Q: What does r²SCAN give for HfW (Pm-3m)?
A: The mass per unit volume is 16.45 g/cc, the energy relative to the most stable decomposition products is 369 meV atom⁻¹, the E$_{coh}$ per atom is 6.92 eV per atom and the electronic density of states at the Fermi level N(E$_{F}$) is 1.53 per eV per atom.

Q: What does HSE give for SrGd2O4 (Pnma) (remark: without scattering by spins)?
A: The lattice contribution to the a-axis thermal conductivity at 300 K (HSE06 + BTE) is 1.82 W m-1 K-1, the b-axis lattice thermal conductivity at 300 K (HSE06, phonon BTE) is 4.05 W m-1 K-1, the κ$_{L}$ along c at 300 K (HSE06, phonon BTE) is 1.66 W m-1 K-1, the orientation-averaged phonon thermal conductivity at 300 K excluding phonon-isotope scattering (BTE with the HSE06 hybrid functional) is 2.52 W m-1 K-1 and the HSE06 BTE lattice thermal conductivity κ$_{L}$ in the best-conducting direction at 300 K is 4.05 W m-1 K-1.

Q: What does r²SCAN give for hexagonal thulium manganese silicide (TmMn6Si6) (#191)?
A: The shear elastic modulus is 124 GPa and the Young's modulus (Y) is 295 GPa.

Task: estimate the HSE result for zinc-blende SiC.
Answer: average volume per atom 10 Å3/atom
In experiments on SiC (F-43m), the volume is 10.35 Å³/atom (diffraction).

Q: What does HSE give for Ca3Ga3TaSi2O14 (P321)?
A: The average volume per atom is 12 Å3/atom.
When Ca3Ga3TaSi2O14 (P321) is measured, the volume is 12.34 Å³/atom (293 K, diffraction).

Task: estimate the r²SCAN result for tetragonal Al$_{3}$AgAs$_{2}$Te$_{2}$ (P$\bar{4}$m2, #115).
Answer: aa component of the lattice thermal conductivity tensor at 300 K (BTE with r2SCAN force constants) 3.56 W m-1 K-1, lattice contribution to the thermal conductivity along b at 300 K (Boltzmann transport, r2SCAN meta-GGA) 3.56 W m-1 K-1, phonon thermal conductivity along the c axis at 300 K from r2SCAN Boltzmann transport calculations 1.19 W m-1 K-1, phonon mean free path at 50% cumulative lattice thermal conductivity at 300 K (BTE, r2SCAN) 14.7 nm, isotopically pure average lattice thermal conductivity at 300 K (r2SCAN, BTE) 2.79 W m-1 K-1 and relative weight of four-phonon processes in the scattering of heat-conducting phonons at 300 K (r2SCAN Boltzmann transport) 22.7 %

Task: estimate the r²SCAN result for monoclinic Cs$_{4}$P$_{2}$Se$_{9}$ (C2/c, #15) (remark: with a line 83% as strong at 338 cm⁻¹).
Answer: position of the strongest infrared absorption line 466 cm^-1

Task: estimate the HSE result for diamond-cubic Ge.
Answer: magnetization M 0.0 μ_B/atom

Task: estimate the r²SCAN result for cubic BeHg$_{3}$Te$_{4}$ (P$\bar{4}$3m, #215).
Answer: aa component of the lattice thermal conductivity tensor at 300 K (BTE with r2SCAN force constants) 0.95 W m-1 K-1, lattice contribution to the thermal conductivity along b at 300 K (Boltzmann transport, r2SCAN meta-GGA) 0.95 W m-1 K-1, phonon thermal conductivity along the c axis at 300 K from r2SCAN Boltzmann transport calculations 0.95 W m-1 K-1, phonon mean free path at 50% cumulative lattice thermal conductivity at 300 K (BTE, r2SCAN) 48.6 nm, isotopically pure average lattice thermal conductivity at 300 K (r2SCAN, BTE) 0.96 W m-1 K-1 and relative weight of four-phonon processes in the scattering of heat-conducting phonons at 300 K (r2SCAN Boltzmann transport) 34.7 %

Task: estimate the AMSET without the carriers' screening of phonons (r2SCAN's bands fitted to HSE06's, with spin-orbit coupling) result for tetragonal MoSc$_{2}$O$_{6}$ (P4$_{2}$/mnm, #136).
Answer: polar optical phonon (POP) fraction of intrinsic electron scattering at 900 K 99 %, ratio of the maximum n-type power factor along the best axis to the worst-axis power factor at the same carrier concentration (AMSET, 900 K) 1.6, maximum n-type power factor along the best axis at 900 K (AMSET) 2.8 μW/(cm K²), electron conductivity σ$_{n}$ at 900 K (10¹⁹ electrons/cm³, AMSET) 1 S/cm and electron mobility at n = 10¹⁹ cm⁻³ and 900 K (AMSET) 1 cm²/(V s)

Q: What does strained cells' levels (r2SCAN, without spin-orbit coupling) give for Tl2Cu2SnS4 (Ibam)?
A: The deformation potential Ξ of the conduction band is 1.7 eV.

Q: What does r2SCAN with independent particles and HSE06's gap, at long wavelengths give for orthorhombic Zn$_{2}$La$_{2}$O$_{5}$ (Pnma, #62) (gap: HSE06, wavelength: 589, thickness: 500)?
A: The zero-frequency IPA refractive index n(0) is 2.02 and the Δn(ω→0) in the IPA is 0.033.